According to DFT-PBE, andalusite (Al2SiO5) ((001) in-plane biaxial strain of -2.25%) has a conduction-band effective mass of 0.44 m_e.

According to rigid-ion Morse (force field), Sr2ZrO4 (Pbam) has an average volume per atom of 15.4 Å3/atom.

At the DFT-PBEsol level, GeSi4C5 (P3m1) shows a harmonic mean of the directional hole effective masses of 0.559 m_e.

According to SevenNet-l3i5 (machine-learned potential), HfSi5Ge6 (C2) (remark: without LO-TO splitting) has a highest phonon wavenumber at q = 0 (without LO–TO splitting) of 361 cm^-1.

According to DFT-r2SCAN, InGa2P3 (P63mc) has a compression modulus of 79 GPa.

At the PBE+U level, intermetallic Gd4Ni2Sn5 (C2/m) shows a cell parameter a of 14.13 angstrom, a unit cell dimension b of 4.469 angstrom, a lattice constant c of 10.81 angstrom and a β (conventional cell) of 129.0 deg.

At the DFT (LDA) level, Sn4Se5S3 (Cm) (remark: doubtful) shows an orientationally averaged electronic relative permittivity εr,∞ of 11.65 and a mean long-wavelength refractive index of 3.413.

According to DFT-PBEsol, lead tin niobium oxide (Pb3SnNb2O9) (P4/mmm) has an average volume per atom of 13.3 Å3/atom.

According to rev-vdW-DF2, nickel hexachlorostannate (R3) (remark: doubtful) has a harmonic mean of the directional hole effective masses of 4.029 m_e.

At the MACE-MPA-0 (machine-learned potential) level, lithium metathioborate (R3m) (keeping the LiBSe2 lattice) shows a lowest optical-branch frequency at the BZ center (negative for an imaginary mode) of -346.5 cm^-1.

According to DFT-PBEsol, hafnium tantalum niobium carbide (HfTa3NbC5) (I4mm) has an average volume per atom of 11.2 Å3/atom.

According to PET-MAD-S 1.6+D3(BJ) (machine-learned potential), WSTe (P-6m2) (-2.4% biaxial strain in the (0001) plane) has an average volume per atom of 20.4 Å3/atom.

At the SCAN level, NiAs-type MoN (P63/mmc) shows a DOS near EF (about ±0.2 eV) of 0.444 states/eV per atom and a mean Fermi speed of 7.306 10⁵ m/s.

In experiments on Fe5B2P (I4/mcm), a = 5.482, c = 10.332 Å (tetragonal Cr5B3-type, diffraction). According to DFT-PBEsol, Fe5B2P (I4/mcm) has a cell parameter a of 5.390 angstrom, a lattice constant c of 10.22 angstrom, a theoretical density of 7.425 g cm⁻³, an average nearest-neighbor distance of 2.081 angstrom, a minimum distance from Fe to its nearest neighbors of 2.131 angstrom and a distance from Fe to its farthest first-shell neighbor of 2.586 angstrom.

At the GW (G0W0@PBE) level, Mo2SSe3 (P3m1) (remark: doubtful) shows a computed band gap of 2.06 eV.

According to SevenNet-l3i5 (machine-learned potential), intermetallic HfTiW4 (F-43m) has an average volume per atom of 18.0 Å3/atom.

At the DFT-PBE level, Pb2SeTe (R-3m) ((0001) plane strained biaxially by +1%, remaining dimensions unchanged) shows an average nearest-neighbor distance of 3.178 angstrom, a minimum distance from Se to its nearest neighbors of 3.145 angstrom and a distance from Se to its farthest first-shell neighbor of 3.145 angstrom.

At the r²SCAN+rVV10 level, monoclinic zirconia (remark: doubtful: it includes the strain energy of another functional's geometry) shows a total energy relative to the CaF₂-type structure of -44.89 meV atom⁻¹.

According to DFT-r2SCAN, SrKCO3F (P-6m2) (remark: without LO-TO splitting) has a highest phonon wavenumber at q = 0 (without LO–TO splitting) of 1442 cm^-1.

At the PET-MAD-S 1.6 (machine-learned potential) level, rock-salt tantalum carbide (under uniaxial strain of +1% in the [111] direction) shows an E_strained − E_unstrained of 0.786 meV atom⁻¹ and a σ_uniaxial (tensile > 0) of 2.331 GPa.

At the GFN1-xTB (tight binding) level, silicon carbide (Imm2) shows a lowest optical-branch frequency at the BZ center (negative for an imaginary mode) of 181.4 cm^-1.

According to WC, nickel zinc titanium oxide (NiZnTi2O6) (R3) (under uniaxial strain of -1% in the [1-100] direction) (remark: doubtful) has a harmonic mean of the directional hole effective masses of 4.553 m_e.

According to DFT-PBE, intermetallic Pt2AgZn (P4/mmm) has an E_f of -0.28 eV atom⁻¹.

At the PBE+U level, Cs3MnCu2F9 (P4/mmm) shows a magnetization M of 0.20 μB per atom.